DFT results

At the PBEsol level, Ti2NbBi [P4/mmm] (remark: without LO-TO splitting) shows a highest-frequency Γ mode without LO–TO splitting of 246 cm⁻¹.
According to PET-MAD-S 1.6 (machine-learned potential), KAuSe2 [P4/mbm] (remark: without LO-TO splitting) has a highest-frequency Γ mode without LO–TO splitting of 225 cm⁻¹. When it is measured, the highest zone-centre phonon is 231 cm⁻¹ (far-infrared absorption).
According to HSE06, AlGaYLa [F-43m, No. 216] (remark: without LO-TO splitting) has a highest-frequency Γ mode without LO–TO splitting of 238 cm⁻¹.
At the PET-OMAD-S (machine-learned potential) level, Pd2CuSn4 [R-3m] (+1.8% shear strain between [0001] and [1-100]) (remark: without LO-TO splitting) shows a highest-frequency Γ mode without LO–TO splitting of 224 cm⁻¹.
According to PBEsol, Cs<sub>3</sub>F<sub>2</sub>Br [P-3m1, No. 164] (-4.5% biaxial strain in the (10-10) plane) (remark: without LO-TO splitting) has a highest-frequency Γ mode without LO–TO splitting of 205 cm⁻¹.
According to MACE-MPA-0+D3(BJ) (machine-learned potential), AgMn2InTe4 [I-42m] (+1.5% biaxial strain in the (001) plane) (remark: without LO-TO splitting) has a highest-frequency Γ mode without LO–TO splitting of 173 cm⁻¹.
At the PBEsol level, Zr3C [R-3c] (remark: without LO-TO splitting) shows a highest-frequency Γ mode without LO–TO splitting of 549 cm⁻¹.
At the HSE06 level, HfAl<sub>2</sub>MgO<sub>6</sub> [R3, No. 146] (remark: without LO-TO splitting) shows a highest-frequency Γ mode without LO–TO splitting of 723 cm⁻¹.